Computed values

PBE predicts that monoclinic AlGaIn3Sb5 in Cm (remark: without LO-TO splitting) has a maximum zone-center phonon frequency (no LO-TO splitting) of 292 cm-1.

PBEsol+D3 predicts that orthorhombic SnGeSi2O8 in Cmm2 (-1.6% biaxial strain parallel to (100)) has a hole effective mass (harmonic mean over directions) of 1.359 m_0.

PBE gives SnCSi2O8 in C2 a density of 3.418 g/cc, a ⟨d_NN⟩ of 1.564 Å, a unit-cell parameter a of 6.577 Å, a cell length b of 6.534 Å, a unit-cell edge length c of 7.120 Å and a lattice angle β of the conventional cell of 90.17 °.

PBE gives WMoN2 in Pmm2 (-0.5% uniaxial strain along [001]) a cell volume per atom of 10.3 Å3/atom.

HSE06 gives cubic BaTiO3 in Pm-3m a calculated lowest direct band-gap energy E_dir of 3.190 eV. When it is measured, the band gap is 3.41 eV (thermal gap from high-temperature equilibrium conductivity (above 600 C), conductivity minimum vs PO2).

LDA predicts that hexagonal ordered SnS0.5Se1.5 in P-6m2 (remark: doubtful: it relaxed to a cell whose proportions differ from the given one's by over 8%) has a cell volume per atom of 23.4 Å3/atom.

BLYP gives tetragonal LiKH2S2 in P-4m2 (pressure: 8 GPa) a hole effective mass (harmonic mean over directions) of 1.661 m_0.

PBEsol gives tetragonal AlYLa2O6 in P4/mmm a density of 6.154 g/cc, a ⟨d_NN⟩ of 2.105 Å, a unit-cell parameter a of 4.097 Å, a unit-cell edge length c of 7.872 Å and a mean bond length between the Y site and its 6 nearest neighbours of 2.089 Å.

AM05 predicts that WMoO6 in P4mm (-1% biaxial strain in the (001) plane) (remark: doubtful: the gap is so narrow that the bands may be crossed or inverted) has a calculated lowest direct band-gap energy E_dir of 0.026 eV.

PBEsol predicts that cubic BiFeSrSnO6 in F-43m (remark: not the ground state) has a cell volume per atom of 13.3 Å3/atom.

PBE+D3 predicts that monoclinic ordered In0.5Ga0.5P in Cm (pressure: 0.5 GPa) has an electron band mass of 0.08 m_0. Experiment gives In0.5Ga0.5P (alloy, F-43m) an electron mass of 0.092 m_e (film, optically detected cyclotron resonance).

PBEsol gives monoclinic WK2O4 in C2/m (pressure: 3 GPa) a maximum first-shell O–neighbour separation r_max of 1.796 Å and a ΔV/V_0 of -8.011 %.

PBE predicts that trigonal Ge2SbAsTe5 in P3m1 (-1% biaxial strain parallel to (0001)) (remark: doubtful: the gap is so narrow that the bands may be crossed or inverted) has a calculated E_g of 0.14 eV.

PBEsol predicts that monoclinic Zn3PbSe2Te2 in Cm (-2.4% biaxial strain parallel to (010)) has an energy difference ΔE with respect to the unstrained lattice of 6.608 meV per atom and an average in-plane stress (tensile positive) of -1.483 GPa.

SevenNet-0 (machine-learned potential) gives orthorhombic FeNi in Fmmm a cell volume per atom of 11.3 Å3/atom. In experiments on FeNi (P4/mmm), the volume is 11.49 Å³/atom (diffraction).

GW (G0W0 from LDA) gives t-HfO2 a calculated E_g of 6.46 eV. In experiments on HfO2 (monoclinic, P21/c), the band gap is 5.7 eV.